Computed values

We ran DFT-r2SCAN on SnGe$_7$ in #215 (in the unit cell of SnSi$_7$) and found that its B$_0$ is 108 GPa.
In experiments on unstrained CoF2 (P42/mnm), the ordered moment is 2.57 μB (for Co, at a low temperature). When rutile-type CoF$_2$ (under biaxial strain of -3.6% in the (001) plane, other dimensions fixed) is calculated with DFT-r2SCAN, the highest spin magnetic moment among all atomic sites is 2.726 μB, the strain energy E$_s$ is 27.22 meV/atom and the mean in-plane stress σ$_∥$ (positive = tensile) is -10.60 GPa.